We ran r2SCAN+rVV10 on Y2Pt4In3 [P-3m1] and found that its density of states N(E) averaged over approximately E_F ± 0.2 eV is 0.443 states/eV per atom. When Al3Bi2P3S3 [Pmm2] is calculated with PET-OMat-S (machine-learned potential) (remark: without LO-TO splitting), the ω_max(Γ) is 428 1/cm. We ran DFT-r2SCAN on CdHfRh4Zn2 [P4/mmm] and found that its volume per atom is 14.9 Å^3/atom. When PbNiFe2 [P4/mmm] is calculated with PET-OMat-S (machine-learned potential), the Voigt–Reuss–Hill shear modulus is 41.81 GPa, the E_VRH is 111.1 GPa, the elastic stiffness c11 is 146.2 GPa, the elastic stiffness c12 is 123.2 GPa, the elastic stiffness c13 is 72.14 GPa and the elastic stiffness c33 is 153.9 GPa. We ran optB88-vdW on Ti5Co4Pt [P4/mmm] and found that its magnetic moment per atom is 0.28 Bohr magnetons per atom. When TiSe2 [P6_3/mmc] is calculated with PET-MAD-S 1.6 (machine-learned potential) (remark: doubtful: it includes the strain energy of another functional's geometry), the energy relative to the R-3m phase is 140.8 meV/atom. We ran DFT-PBEsol on PtCoMnMg [F-43m] (in the MgMnRhPt lattice) and found that its magnetic moment per atom is 1.09 Bohr magnetons per atom. When TiReSe4 [P2/m] is calculated with vdW-DF, the density of states N(E) averaged over approximately E_F ± 0.2 eV is 0.526 states/eV per atom. In the lab, C14H20CuF12N2O2 (P2/c) shows a volume of 10.31 Å³/atom (295 K, diffraction). When C14H20CuF12N2O2 [P2/c] is calculated with DFT (LDA), the volume per atom is 8.9 Å^3/atom. We ran DFT-r2SCAN on WZnPb2O6 [I4/m] and found that its ΔH_f is -1.81 eV atom⁻¹. When InFe2Hf [P4/mmm] (in the TiFe2In lattice) is calculated with DFT-PBEsol, the density of states N(E) averaged over approximately E_F ± 0.2 eV is 0.993 states/eV per atom, the average Fermi velocity is 1.823 10⁵ m/s, the degree of spin polarisation around E_F is -73.89 %, the largest local magnetic moment (spin contribution) is 0.560 μB, the magnetocrystalline anisotropy energy (positive for an easy axis) is 0.010 meV/atom and the E_MCA/V (easy axis positive) is 0.118 MJ/m³. When Li2GeCl4 [I4/mmm] is calculated with SCAN, the electron effective mass is 0.23 m_e. We ran DFT-r2SCAN on Sn3TiO8 [Immm] ((001) biaxial strain, ε_∥ = +2%, ε_⊥ = 0) and found that its hole effective mass (harmonic mean over directions) is 1.616 m_e, its strain energy E_s is 15.62 meV/atom and its average in-plane stress (tensile positive) is 10.68 GPa. When Al5PtNi2 [I4/mmm] is calculated with EAM (force field), the Voigt–Reuss–Hill shear modulus is 42.10 GPa, the E_VRH is 112.2 GPa, the elastic stiffness c11 is 155.6 GPa, the elastic stiffness c12 is 95.05 GPa, the elastic stiffness c13 is 92.55 GPa and the elastic stiffness c33 is 135.2 GPa. When Nb2CrHfC4 [C2/m] (ferromagnetic (001) planes stacked antiferromagnetically) is calculated with DFT-r2SCAN, the magnetic moment per atom is 0.00 Bohr magnetons per atom. We ran TASK on CuCo3LuC [P6/mmm] and found that its density of states N(E) averaged over approximately E_F ± 0.4 eV is 0.887 states/eV per atom. We ran AM05 on Mn2N [P-31m] (up-up-down spin configuration) (remark: doubtful: it includes the strain energy of another functional's geometry) and found that its energy relative to the ferromagnetically initialized state is -12.51 meV per Mn atom. We ran DFT-r2SCAN on Fe4CoPd3 [P4/mmm] and found that its ΔH_f is -0.12 eV atom⁻¹. In experiments on unstrained PtMn3 (Pm-3m), the volume is 14.08 Å³/atom (diffraction). We ran SevenNet-0 (machine-learned potential) on PtMn3 [P-4m2] (-0.8% strain applied along the [100] axis) (remark: doubtful) and found that its volume per atom is 12.7 Å^3/atom. We ran WC on NiPt3 [P4/mmm] (+0.8% strain applied along the [001] axis) and found that its density of states N(E) averaged over approximately E_F ± 0.2 eV is 1.515 states/eV per atom, its average Fermi velocity is 3.278 10⁵ m/s, its degree of spin polarisation around E_F is -18.42 % and its largest local magnetic moment (spin contribution) is 0.724 μB. We ran DFT-PBEsol on AlGaTl3Sb5 [Imm2] (+1.6% isotropic strain within the (010) plane) and found that its density of states N(E) averaged over approximately E_F ± 0.2 eV is 0.085 states/eV per atom, its strain energy E_s is 3.708 meV/atom and its average in-plane stress (tensile positive) is 1.138 GPa. When Cd5Ir6Al [Immm] is calculated with PET-OMat-S (machine-learned potential) (remark: without LO-TO splitting), the ω_max(Γ) is 334 1/cm. We ran DFT-PBEsol on CsFr3BrCl3 [Amm2] and found that its calculated E_g (direct) is 4.166 eV. When Fe2Co2Pd4As3P [Fmm2] (+3.6% shear strain between [010] and [001]) is calculated with HSEsol, the density of states N(E) averaged over approximately E_F ± 0.4 eV is 0.381 states/eV per atom, the strain energy E_s is 2.197 meV/atom and the shear stress component is 1.502 GPa. When AgCd2AlS4 [Aem2] is calculated with r2SCAN+D3(BJ) (remark: doubtful: it includes the strain energy of another functional's geometry), the relative energy E_rel (reference: I-42m ordering) is 42.32 meV/atom. We ran DFT-PBEsol on Hf4N3 [C2/m] (-3% biaxial strain in the (001) plane) and found that its density of states N(E) averaged over approximately E_F ± 0.2 eV is 0.313 states/eV per atom, its strain energy E_s is 33.41 meV/atom and its average in-plane stress (tensile positive) is -14.41 GPa. We ran DFT-HSE06 on ordered MgGa0.5Al1.5O4 [R3m] (+2.4% isotropic strain within the (10-10) plane) and found that its volume per atom is 9.9 Å^3/atom. We ran r2SCAN+D4 on C28H12F4N4O2S2 [P-1] and found that its calculated VBM–CBM gap is 0.35 eV. We ran DFT-PBEsol on BeCu2GeS4 [I-4] and found that its volume per atom is 16.8 Å^3/atom. We ran Stillinger-Weber (force field) on Cd5SSeTe3 [R3m] (+3% biaxial strain in the (0001) plane) and found that its volume per atom is 31.9 Å^3/atom. We ran HISS on CrV2Ti [Fm-3m] (remark: without LO-TO splitting) and found that its ω_max(Γ) is 262 1/cm. When Fe2CoPd9 [P4/mmm] (+6.75% shear strain between [001] and [100]) is calculated with optPBE-vdW, the magnetic moment per atom is 0.95 Bohr magnetons per atom.